Simulation summary

compound  space group  system  theory  remark  result  experiment
H1 I1 Na2  P4/mmm  -  MS0  -  onset of the high-absorption region (α ≥ 10/μm) 4.200 eV; reflectance at 589 nm 8.359 %; optical constant n at 589 nm 1.813; extinction coefficient k at 589 nm 0.000; optical constant n at 193 nm 1.842; extinction coefficient k at 193 nm 0.623  -
LaPt5As  P4/mmm  -  r2SCAN  -  ΔE_f -0.64 eV per atom  -
CdHgZn2S4  P1  -  HSE06  -  crystal density 5.229 g cm⁻³; average distance from each atom to its closest neighbor 2.400 Å; lattice constant a 6.929 Å; length of lattice vector b 6.944 Å; c 8.012 Å  -
GeBi3O7  C2221  -  MACE-MPA-0 (machine-learned potential)  -  mean atomic volume 14.3 A^3/atom  -
zircon-type ScVO4  I41/amd  -  vdW-DF-C09  -  calculated VBM–CBM gap 2.67 eV  optical gap 3.49 eV (77 K, lowest band of the luminescence excitation spectrum)
Cl2 Cr1 F4 La1  I4/mmm  -  HSE12s  -  net spin moment 0.38 μ_B/atom  -
Cl1 Te1 Y1  -  2D sheet, same cell size and shape as BiTeCl  LDA  doubtful  ionisation energy 6.27 eV  -
Fe5 Ir1  Amm2  shear strain of +0.75% between the [100] and [001] directions  optB86b-vdW  doubtful  highest spin magnetic moment among all atomic sites 0.000 μ_B  -